compound; symmetry; method; estimated energy of Ce³⁺'s lowest 4f-5d absorption [eV]
CsNa2Ba2H5I2; I4/mmm; r2SCAN+U ΔSCF, scaled to measurement; 2.91
Ba2 Ca1 F2 O2; I4/mmm; r2SCAN+U ΔSCF, scaled to measurement; 2.52
Li1 N2 Sc1 Sr1; P21/c; r2SCAN+U ΔSCF, scaled to measurement; 1.89
Ba4SrH4(CN2)3; P4/mbm; PBEsol ΔSCF, scaled to measurement; 1.94
Al3 Ba1 Li1 N4; I4/m; r2SCAN+U ΔSCF, scaled to measurement; 1.96
Ca1 Li1 Mg2 N4 Sc1 Sr1; P21/m; r2SCAN+U ΔSCF, scaled to measurement; 1.69
Ba4 Hf1 O6; R-3c; r2SCAN+U ΔSCF, scaled to measurement; 2.28
LiBaGa2AlN4; I4/m; r2SCAN+U ΔSCF, scaled to measurement; 1.96